We ran r²SCAN on Zr3SiS4 [R-3m, No. 166] and found that its density ρ is 3.89 g/cm^3, its decomposition energy ΔE_d (compound minus competing phases) is 180 meV per atom, its E_coh per atom is 5.69 eV/atom and its total DOS at the Fermi energy is 0.11 per eV per atom.
We ran r²SCAN on YCo3Ge2 [P6/mmm, No. 191] and found that its volume per atom is 14.3 Å3/atom.
When Ta3Au4 [I4/mmm, No. 139] is calculated with PBEsol, the bulk modulus K is 203 GPa.
When MnMo2O4 [Fd-3m] is calculated with r²SCAN+U, the bulk modulus K is 156 GPa.
We ran HSE06 on B3As2O6F3 [R-3c, No. 167] and found that its calculated band gap E_g is 6.58 eV.
We ran r²SCAN, against HSE06's band edges on H_i in BaAu2O4 [I4_1/a, No. 88] and found that its depth of the donor charge transition level from the CBM is 0.89 eV, its energy of the defect's acceptor level (E_VBM = 0) is 2.81 eV, its energy separation between the deepest defect level and the nearest band edge is 0.89 eV and its formation energy of interstitial H⁺ with the Fermi level at the valence band maximum (H2 gas reference) is -0.85 eV.
When the (110) surface of half-Heusler titanium cobalt antimonide is calculated with r²SCAN, the depth of the valence band maximum below the vacuum level in semilocal DFT is 4.57 eV and the electron affinity χ from a semilocal functional is 3.37 eV.
We ran PBEsol on pseudobrookite-type magnesium dititanate and found that its volume per atom is 11.3 Å3/atom. Experiment gives it a volume of 11.37 Å³/atom (diffraction).
We ran r²SCAN on the (111) surface of Ta2NiRu [Cmcm] and found that its work function is 4.23 eV.
When He_i in Lu6PtGe2Si7 [Pm, No. 6] is calculated with r²SCAN, the E_b of one added He atom is -1.33 eV, the relaxation volume Ω_rel of an interstitial helium atom is 7.5 Å³ and the change in the cell's net magnetic moment due to a single helium interstitial is 0.00 μB.
When V_Ni^0 in Ni12FeO13 [R-3, No. 148] (Ni-rich chemical potentials) is calculated with r²SCAN+U, the defect formation enthalpy ΔH_f is 0.70 eV.
When NaCa3GaAs2Te2 [P2_1/c, No. 14] is calculated with r²SCAN+rVV10, the density ρ is 4.22 g/cm^3, the decomposition energy ΔE_d (compound minus competing phases) is 37 meV per atom and the E_coh per atom is 3.75 eV/atom.